First-principles data

MnPtSe2 [#164], constrained to the MnPtTe2 lattice
functional: SCAN
density of states within about 0.4 eV of the Fermi level: 0.701 states/eV per atom
largest spin moment on one atom: 4.398 μB

MoRu2Co [#123]
functional: PBE
density: 11.07 g/cm³
mean distance to the nearest neighbour: 2.661 Å
lattice constant a: 3.785 Å
lattice constant c: 3.740 Å
mean distance from the Mo site to its 12 nearest neighbours: 2.666 Å

ZrWO5 [#107]
functional: LDA+U
remark: doubtful
hole mass (harmonic mean over directions): 1.577 m_e

ordered Ge0.375Si0.625 [#8], +1% [100] uniaxial strain
functional: PET-OMAD-S (machine-learned potential)
energy relative to the unstrained cell: 0.873 meV/atom
uniaxial stress, positive in tension: 1.345 GPa

Sc3BSn [Pm-3m]
functional: PET-MAD-S 1.6 (machine-learned potential)
volume: 20.0 Å³/atom
experiment: volume = 19.10 Å³/atom (diffraction)

SbInP2 [#8]
functional: PET-OMat-S (machine-learned potential)
bulk modulus: 30 GPa

LaYTa2O8 [#3]
functional: SevenNet-l3i5+D3(BJ) (machine-learned potential)
formation energy: -3.29 eV/atom

MgRh2Al [#225]
functional: MACE-MPA-0 (machine-learned potential)
remark: without LO-TO splitting
highest zone-center phonon frequency: 321 cm-1

Al2TaNbO8 [#3]
functional: PBEsol
hole mass (harmonic mean over directions): 1.548 m_e

MoN [#194], +3% biaxial strain in (0001), no Poisson relaxation
functional: PBE
density of states within about 0.2 eV of the Fermi level: 0.440 states/eV per atom
energy relative to the unstrained cell: 40.93 meV/atom
mean in-plane stress, positive in tension: 20.58 GPa

LiAg2Bi [#225]
functional: PBE+D3(BJ)
mean Fermi velocity: 7.849 10⁵ m/s

CuIn4 [#139]
functional: r2SCAN
formation energy: 0.06 eV/atom

PtFeNi6 [#225], (001) plane strained biaxially by +0.75%
functional: EAM (force field)
volume: 11.1 Å³/atom

ZrV6N7 [#148]
functional: r2SCAN
density of states within about 0.4 eV of the Fermi level: 0.680 states/eV per atom

Na2La2Sn3O10 [#139]
functional: LDA
mean electron effective mass: 0.27 m_e

NaAuC2N2 [#148], at 2.5 GPa
functional: HSE06
calculated smallest direct gap: 1.665 eV

Cd5Zn2SSe6 [R3m]
functional: r2SCAN+D4
calculated band gap: 1.17 eV

CeNi4Al [#65], constrained to the CeNi4Si lattice
functional: PBE
remark: doubtful
density of states within about 0.2 eV of the Fermi level: 0.984 states/eV per atom

GaAs [P63/mmc]
functional: r2SCAN
formation energy: 0.00 eV/atom
experiment: GaAs (F-43m): formation enthalpy = -71 kJ/mol (298 K)

Mo2CoS4 [#12], +2% biaxial strain in (010), no Poisson relaxation
functional: PBE
mean distance to the nearest neighbour: 2.361 Å
shortest distance from Co to its first shell of neighbours: 2.357 Å
longest distance from Co to its first shell of neighbours: 2.360 Å

MgGeSn4O6 [#99], at 4.5 GPa
functional: HSE06@PBE
calculated smallest direct gap: 1.706 eV

MoS2, atomically thin sheet
functional: PBEsol
calculated smallest direct gap: 1.812 eV

ordered Sn0.5Ge0.5 [#119]
functional: SCAN
calculated band gap: 0.00 eV

anatase-type SnO2
functional: rigid-ion Morse (force field)
energy relative to the P6222 structure: -422.2 meV/atom

TiTaNbSi3 [#107]
functional: PBE
volume: 16.9 Å³/atom

Sn2PI [#26], (100) plane strained biaxially by -0.75%
functional: rev-vdW-DF2
lattice constant a: 4.108 Å
lattice constant b: 5.036 Å
lattice constant c: 11.95 Å
density: 5.310 g/cm³
mean distance to the nearest neighbour: 2.733 Å
shortest distance from Sn to its first shell of neighbours: 2.535 Å

WMoSi2C4 [P3m1], +1% biaxial strain in the (0001) plane
functional: PBEsol
lattice constant a: 3.122 Å
lattice constant c: 10.95 Å
density: 6.898 g/cm³
mean distance to the nearest neighbour: 1.924 Å
shortest distance from W to its first shell of neighbours: 2.009 Å
longest distance from W to its first shell of neighbours: 2.097 Å

Na3Cl2Br [#187], (0001) plane strained biaxially by +3%
functional: GW (G₀W₀@PBE)
calculated band gap: 6.53 eV

Al2ScN3 [#156], +1.5% [1-100] uniaxial strain
functional: HSE03
calculated smallest direct gap: 4.089 eV

SnNCl [#156], -2% [1-100] uniaxial strain
functional: PBE+D3(BJ)
lattice constant a: 3.372 Å
lattice constant c: 5.545 Å
density: 5.036 g/cm³
mean distance to the nearest neighbour: 2.255 Å
shortest distance from Cl to its first shell of neighbours: 2.620 Å
longest distance from Cl to its first shell of neighbours: 2.854 Å

Ba2LaNbO6 [#12], +1.5% biaxial strain in (010), no Poisson relaxation
functional: AM05
remark: doubtful
hole mass (harmonic mean over directions): 2.045 m_e

Na2TaNbO6 [#148]
functional: MACE-MPA-0 (machine-learned potential)
shear modulus (Hill average): 52.67 GPa
Young's modulus (Hill average): 139.7 GPa
elastic constant C11: 252.2 GPa
elastic constant C12: 67.97 GPa
elastic constant C13: 81.46 GPa
elastic constant C33: 236.2 GPa